First-principles data

According to SCAN, LuAg2 in I4/mmm has a volume of 20 Å³/atom.
At the LAK level, chalcopyrite ZnGeAs2 in I-42d shows a volume of 24 Å³/atom. Measurements on it find a volume of 22.40 Å³/atom (diffraction).
According to vdW-DF3-opt2, Na2Mg(CO3)2 in R-3 has a volume of 10 Å³/atom. In experiments on it, the volume is 10.54 Å³/atom (diffraction).
According to r²SCAN, B2 ScPt has a volume of 18 Å³/atom. When it is measured, the volume is 17.45 Å³/atom (diffraction).
At the MACE-MPA-0 (a learned potential that was trained on PBE), at its own relaxed structure and not DFT's level, CsCl-type FeAl shows a volume of 12 Å³/atom. When FeAl (Pm-3m) is measured, the volume is 12.32 Å³/atom (diffraction).
According to r2SCAN+rVV10, zircon-type ZrSiO4 has a volume of 11 Å³/atom. As measured, it has a volume of 10.94 Å³/atom (diffraction).
At the PBEsol level, GdRh2Si2 in I4/mmm shows a volume of 16 Å³/atom.
At the r2SCAN+D3 level, MnAl2O4 spinel in Fd-3m (remark: D3 may have made this false) shows a volume of 10 Å³/atom.